Simulation summary

| Formula | Space group | Case | Method | Remark | Result | lab value |
|---|---|---|---|---|---|---|
| Co3ZnF8 | P2/m | - | GGA-PBE | - | net magnetic moment 0.75 μB/atom | - |
| orthorhombic MgCd2Te3 | Imm2 | - | PET-OMAD-S (machine-learned potential) | - | volume 33.9 Å³/atom | - |
| orthorhombic TaTi3Si4 | Pmmm | point defect Ag(Ti) (site 1 of 3), sublattice concentration 1/12 | GGA-PBE | - | substitution energy 2.24 eV | - |
| trigonal Se | P3121 | neutral point defect O(i), supercell of 27 atoms | HSE06@PBE | - | calculated widest gap near the Fermi level 1.020 eV; calculated gap between filled and empty levels 1.020 eV | undoped Se (grey (trigonal), P3121): band gap 1.8 eV |
| α-GeS | - | freestanding sheet, 3-layer-thick film | revPBE | - | electron affinity 3.42 eV | GeS (Pnma): electron affinity 4.11 eV (photoemission ionisation energy minus band gap) |
| W2SeTe3 | Pm | sheet, 3 layers | PBE+D3(BJ) | - | mean distance to the nearest neighbour 2.677 Å; height between the outermost atoms 17.83 Å; mean spacing of the layers 6.827 Å | - |
| trigonal SnSi2Ge3(11-20) surface | P3m1 | H-terminated 6.1 Å slab | GGA-PBEsol | - | distance between the film's outermost nuclei other than H 4.323 Å; shortest distance between two atoms other than H 2.392 Å | - |
| tetragonal SbVO4 | I-4m2 | - | r²SCAN | not the ground state | density of states within about 0.2 eV of the Fermi level 0.109 states/eV per atom; spin polarisation near the Fermi level 99.40 %; largest spin moment on one atom 1.532 μB | - |
| trigonal TaSiC2 | P3m1 | neutral point defect Si(Ta) (site 1 of 3), 36-atom cell, chemical potentials of the pure elements | r2SCAN+rVV10 | doubtful: it includes the strain energy of another functional's geometry | formation energy 0.64 eV | - |
| tetragonal Ga2PAs(100) surface | P-4m2 | t_film = 13.7 Å | GGA-PBEsol | - | ionization energy 5.02 eV | - |
| trigonal LaYO3 | P3m1 | - | HSE06@PBE | - | calculated band gap 5.94 eV | - |
| tetragonal Ba2AlNbO6 | P4/mmm | neutral point defect V(O) (next to 1 Al and 1 Nb), 30-atom cell, chemical potentials of the pure elements | GGA-PBE | - | formation energy 5.20 eV | - |
| monoclinic HfPtS2Se2 | Pm | freestanding sheet, 2-layer-thick film | LDA+SOC | doubtful | ionization energy 5.22 eV | - |
| rhombohedral Ga5NP4 | R3m | neutral point defect V(P) (site 3 of 4), supercell of 30 atoms | HSE | doubtful | net spin moment of the cell 0.500 μB; largest spin moment on one atom 0.106 μB | - |
| LaYHf2O7 | Imma | neutral Hf-on-La antisite, 44-atom cell, from the pure elements | GGA-PBEsol | - | formation energy 2.59 eV | - |
| orthorhombic Cd2ZnS2Se(010) surface | Imm2 | t_film = 6.1 Å | GGA-PBEsol | - | mean distance to the nearest neighbour 2.391 Å; distance between the film's outermost nuclei 4.130 Å; shortest distance between two atoms 2.322 Å | - |